Simulation summary

tetragonal ZrSiS (space group No. 129) by BEEF-vdW -> bulk modulus 122 GPa [experiment: bulk modulus = 141 GPa (tetragonal PbFCl-type, high-pressure synchrotron XRD)]
orthorhombic CrOCl (space group No. 59) by r2SCAN+D4, Reuss's bound, as under hydrostatic pressure -> bulk modulus 28 GPa [experiment: bulk modulus = 29 GPa (orthorhombic FeOCl-type layered ambient phase, single crystal, single-crystal x-ray diffraction in diamond anvil cell)]
zircon-type DyVO4 by revPBE -> volume 13.9 Å³/atom [experiment: volume = 13.34 Å³/atom (diffraction)]
orthorhombic CdSb (space group No. 61) by B3LYP -> elastic constant C33 58.9 GPa, elastic constant C44 17.6 GPa, elastic constant C66 21.4 GPa